## Be₃Ru (Pmma)
r2SCAN results
volume per atom: 9.3 Å³ per atom

## BiLa₉P₆S₂ (R3̄)
r2SCAN results
volume per atom: 28.3 Å³ per atom

## Cu2Pd3O5 (P42/m)
r2SCAN+U results
volume per atom: 11.8 Å³ per atom

## NaNbO2 (P-6m2)
r2SCAN results
volume per atom: 10.9 Å³ per atom
expt.: NaNbO2 (P63/mmc): volume = 11.01 Å³/atom (diffraction)

## V₂TaLuO₆ (R3)
r2SCAN+U results
volume per atom: 11.8 Å³ per atom

## NaVO3 (R3c)
r2SCAN results
volume per atom: 10.7 Å³ per atom
expt.: NaVO3 (Cc): volume = 13.74 Å³/atom (diffraction)

## half-Heusler BiPtLa (F4̄3m)
r2SCAN results
volume per atom: 27.8 Å³ per atom

## SnMgAsP (Cc)
r2SCAN results
volume per atom: 26.3 Å³ per atom

## PtCa₂O₄ (P6̄2m)
r2SCAN results
volume per atom: 12.2 Å³ per atom

## ordered K₁.₅Na₁.₅Bi (P3̄m1)
r2SCAN+rVV10 results
volume per atom: 36.4 Å³ per atom

## beta-K2SO4-type Ba₂SiO₄
r2SCAN results
volume per atom: 16.0 Å³ per atom
expt.: volume = 15.84 Å³/atom (diffraction)

## L10 HgPt
r2SCAN results
volume per atom: 17.6 Å³ per atom
expt.: volume = 16.88 Å³/atom (diffraction)

## GaPdLi (P3m1)
r2SCAN results
volume per atom: 13.9 Å³ per atom

## NaLa2AuO6 (P21/c)
r2SCAN results
volume per atom: 13.6 Å³ per atom

## Hg₃S₂O₇ (C2/c)
rev-vdW-DF2 results
volume per atom: 17.4 Å³ per atom

## NOPF₆ (P1)
r2SCAN+rVV10 results
volume per atom: 11.3 Å³ per atom

## Mn₂GeO₆ (C2/m)
HSE06 results
volume per atom: 10.5 Å³ per atom

## Al₂IrOs (Fm3̄m)
r2SCAN results
volume per atom: 13.4 Å³ per atom

## Li4Cu3Ge2C6 (P321)
r2SCAN results
volume per atom: 12.9 Å³ per atom

## Ga₅LuNd₂O₁₂ (I4₁/acd)
r2SCAN results
volume per atom: 12.0 Å³ per atom

## IrTe₂ (Pnnm)
vdW-DF-cx results
volume per atom: 24.1 Å³ per atom
expt.: IrTe2 (C2): volume = 23.77 Å³/atom (100 K, diffraction)

## Bi₂CdCa₂ (Pm)
r2SCAN+rVV10 results
volume per atom: 30.7 Å³ per atom

## Ti₄N₃ (Cmmm)
r2SCAN results
volume per atom: 10.7 Å³ per atom

## V₂CdMg₂O₈ (P2₁/c)
r2SCANh results
volume per atom: 12.8 Å³ per atom